{"formula": "pyrochlore-type Sc2Si2O7", "case": "-3% equibiaxial strain in (111), other strain components zero", "xc": "hybrid DFT (HSE06)", "calculated band gap [eV]": 5.77}
{"formula": "Be5Ti", "sg": "P6/mmm", "xc": "DFT (r2SCAN)", "density [g/cm³]": 2.739, "mean distance to the nearest neighbour [Å]": 2.187, "lattice constant a [Å]": 4.370, "lattice constant c [Å]": 3.407, "mean distance from the Ti site to its 18 nearest neighbours [Å]": 2.688}
{"formula": "CdCuOS", "sg": "P4/nmm", "case": "biaxial ε∥ = -0.75%, (100) plane", "xc": "hybrid DFT (HSE06)", "density of states within about 0.2 eV of the Fermi level [states/eV per atom]": 0.156, "energy relative to the unstrained cell [meV/atom]": 0.515, "mean in-plane stress, positive in tension [GPa]": -0.551}
{"formula": "CuGaSe2", "sg": "P3m1", "xc": "r2SCAN+SOC", "volume [Å³ per atom]": 22.1, "measured": "CuGaSe2 (I-42d): volume = 21.76 Å³/atom (293 K, diffraction)"}
{"formula": "Ba2YSbO6", "sg": "R-3", "case": "on the lattice of Ba2BiSbO6", "xc": "hybrid DFT (HSE06)", "calculated band gap [eV]": 5.15}
{"formula": "trigonal BaSi2", "sg": "P-3m1", "case": "biaxial ε∥ = -1.5%, (0001) plane", "xc": "DFT (r2SCAN)", "calculated band gap [eV]": 0.00, "measured": "unstrained BaSi2 (Pnma): band gap = 1.24 eV (diffuse reflectance)"}
{"formula": "ScInW2O8", "sg": "P-3m1", "xc": "TASK", "remark": "doubtful", "hole mass (harmonic mean over directions) [m_e]": 2.451}
{"formula": "Rh3CuAl4", "sg": "P4/mmm", "xc": "rev-vdW-DF2", "formation energy [eV per atom]": -0.86}